{"formula": "orthorhombic BaH2", "xc": "r²SCAN0", "calculated least direct gap [eV]": 5.44}
{"formula": "AlSb", "experiment": "smallest direct gap = 2.15 eV", "xc": "r²SCANh", "calculated least direct gap [eV]": 2.52}
{"formula": "diamond cubic Sn", "experiment": "zone-centre TO phonon = 200 cm⁻¹ (diamond, k = 0), zone-centre LO phonon = 200 cm⁻¹ (298 K, semiconducting form)", "xc": "RPBE", "TO phonon at Γ [cm⁻¹]": 167, "LO phonon at Γ [cm⁻¹]": 167}
{"formula": "Y5Pb3", "sg": "P63/mcm, No. 193", "xc": "optB86b-vdW", "volume [Å³/atom]": 28.8}
{"formula": "L12 ScPt3", "experiment": "a = 3.958 Å (ordered Cu3Au type)", "xc": "rVV10", "lattice constant a [Å]": 4.046}
{"formula": "MgGa2S4", "sg": "C2/c, No. 15", "xc": "HSE06 hybrid DFT", "lattice constant a [Å]": 12.935, "lattice constant b [Å]": 22.674, "lattice constant c [Å]": 6.418, "cell angle β [degrees]": 108.37}
{"formula": "vacancy-ordered double perovskite Rb2SnBr6", "sg": "Fm-3m, No. 225", "case": "structure from r2SCAN with the rVV10 vdW correction", "xc": "evGW0", "calculated least direct gap [eV]": 3.79}
{"formula": "InI", "sg": "Cmcm, No. 63", "experiment": "electronic permittivity = 7.7", "xc": "revPBE", "remark": "it relaxed far from the starting structure", "electronic permittivity": 3.96}
{"formula": "paraelectric SbSI", "sg": "Pnma, No. 62", "experiment": "SbSI (phase not stated): formation enthalpy = -25.4 kcal/mol (vapour pressure measurement)", "xc": "DFT (PBEsol)", "formation energy [eV/atom]": -0.33}
{"formula": "L12 Pd3Sn", "sg": "Pm-3m, No. 221", "experiment": "volume = 15.71 Å³/atom (diffraction)", "xc": "PET-MAD (a learned potential that was trained on r²SCAN), at its own relaxed structure and not DFT's", "volume [Å³/atom]": 16.1}
{"formula": "CuInTe2", "sg": "I-42d", "case": "on the r2SCAN+rVV10 structure", "experiment": "refractive index = 3.4 (chalcopyrite)", "xc": "r²SCAN+rVV10 with independent particles and r²SCAN+rVV10's gap", "remark": "at long wavelengths", "refractive index": 3.49, "birefringence": 0.105}
{"formula": "α-quartz-type GaAsO4", "xc": "r²SCAN0", "calculated band gap [eV]": 6.79}
{"formula": "monoclinic Fe4Al13", "xc": "DFT (PBEsol)", "spin moment of Fe [μB]": 0.00}
{"formula": "Fe2SiO4 olivine", "xc": "HSE06+D3", "remark": "D3 may have made this false; in its own antiferromagnetic order", "net magnetic moment [μB/atom]": 0.00}
{"formula": "Si", "experiment": "highest zone-centre phonon = 520 cm⁻¹ (diamond cubic, single crystal, micro-Raman)", "xc": "PET-MAD, harmonic, on a structure that the potential relaxed and DFT didn't", "remark": "without LO-TO splitting", "highest zone-center phonon frequency [cm-1]": 510}
{"formula": "InSb2S4Cl", "sg": "C2/m, No. 12", "case": "structure from r2SCAN with the rVV10 vdW correction", "experiment": "band gap = 1.8 eV (UV-vis diffuse reflectance)", "xc": "r²SCAN0", "calculated band gap [eV]": 2.97}
{"formula": "Ni3Sn-type Mg0.75Cd0.25", "experiment": "Debye temperature = 290 K", "xc": "vdW-DF2", "longitudinal speed of sound [km/s]": 3.87, "transverse speed of sound [km/s]": 1.99, "Debye temperature [K]": 234}
{"formula": "Heusler Ni2TiIn", "experiment": "a = 6.099 Å (Cu2MnAl type)", "xc": "revPBE", "lattice constant a [Å]": 6.168}
{"formula": "goslarite (ZnSO4·7H2O)", "xc": "rVV10", "elastic constant C33 [GPa]": 38.1, "elastic constant C44 [GPa]": 12.4, "elastic constant C66 [GPa]": 19.3}
{"formula": "B27 FeB", "experiment": "a = 5.505 Å (powder XRD, on the paper's own axes)", "xc": "optB86b-vdW", "lattice constant a [Å]": 5.389, "lattice constant b [Å]": 2.938, "lattice constant c [Å]": 3.977}
{"formula": "tetragonal Mo2N", "experiment": "a = 4.2, c = 8.01 Å (tetragonal)", "xc": "r²SCAN0", "lattice constant a [Å]": 4.220, "lattice constant c [Å]": 7.860}
{"formula": "CsBi4Te6", "sg": "C2/m", "experiment": "volume = 36.49 Å³/atom (293 K, diffraction)", "xc": "DFT (PBEsol)", "volume [Å³/atom]": 36.1}
{"formula": "KPb2Cl5", "sg": "P21/c, No. 14", "xc": "RPBE", "remark": "the highest polar mode's", "TO phonon at Γ [cm⁻¹]": 202}
{"formula": "CdCl2", "sg": "R-3m", "case": "on the r2SCAN+rVV10 structure", "experiment": "band gap = 6.4 eV (single crystal, near-normal-incidence reflectance)", "xc": "QSGW with the vertex", "calculated least direct gap [eV]": 6.39}